crystal	symmetry	case	theory	result	measured
zinc-blende CdSe	F-43m	-	MACE-MPA-0 (machine-learned potential)	shear modulus (VRH average) 12.49 GPa; VRH Young's modulus 33.84 GPa; C11 47.66 GPa; C12 34.29 GPa; C44 18.96 GPa; νH 0.354	CdSe (F-43m): Young's modulus = 53 GPa (film, on GaSb (211)B substrate, nanoindentation); CdSe (P63mc): shear modulus = 15.3 GPa, Poisson's ratio = 0.37
Br1 Hg2 N1	R3m	P = 2 GPa	PET-OMat-S+D3(BJ) (machine-learned potential)	minimum optical phonon frequency ω_min at the Γ point (imaginary modes negative) 19.21 1/cm	-
Mo2 S1 Se2 Te1	P3m1	ordering with P3m1 symmetry, 31% of pairs unlike	PBE+D3(BJ)	volume 20.0 Å³ per atom	-
PdNiGe₂ (palladium nickel germanide)	Pmn2₁	ε_biax = +2.4% in the (001) plane	DFT-PBE	DOS near EF (about ±0.2 eV) 0.301 states/eV per atom; elastic strain energy 8.803 meV/atom; mean in-plane normal stress in the tension-positive convention 3.666 GPa	-
B3 N1 P2	Imm2	ε_biax = +3% in the (100) plane	DFT (LDA)	harmonic mean of the directional hole effective masses 0.301 m0	-
B1 In1 P2	R3m	-	PET-OMat-S (machine-learned potential)	bulk modulus K 80 GPa	-
Al3PAsSb	P3m1	-	DFT-r2SCAN	C33 147.3 GPa; C44 36.18 GPa; νH 0.255; Vickers hardness HV from an empirical formula 6.277 GPa; aggregate compressional wave velocity VP 5.975 km s⁻¹; polycrystalline transverse sound velocity 3.426 km s⁻¹	-
FeCoB₂ (iron cobalt boride)	P2₁/m	ε_biax = -1.6% in the (001) plane	DFT-PBE	lattice parameter a 3.896 Å; b 2.961 Å; unit-cell edge length c 5.372 Å; ρ_calc 7.310 g cm⁻³; ⟨dNN⟩ 1.944 Å; shortest center-to-vertex distance in the B coordination polyhedron 1.787 Å	-
Cs₂SnI₆ (cesium tin iodide)	Fm-3m	ε_biax = +0.75% in the (001) plane	PET-MAD-S 1.6 (machine-learned potential)	volume 45.1 Å³ per atom	unstrained Cs2SnI6 (Fm-3m): volume = 43.67 Å³/atom (293 K, diffraction)
rock-salt BaSe	-	(001) plane strained biaxially by +2.4%, remaining dimensions unchanged	GW (G0W0@PBE)	calculated direct gap Eg,dir 3.534 eV	unstrained BaSe (NaCl type, Fm-3m): smallest direct gap = 3.66 eV (single crystal, 2 K, direct gap at X point)
CdH2O2	-	sheet	PBEsol+U	ionization potential 4.31 eV	-
HfSnO4	Pmma	-1.5% biaxial strain in the (100) plane	DFT-r2SCAN	largest Sn–ligand distance in the first coordination shell 2.075 Å; strain perpendicular to the (100) plane 1.073 %	-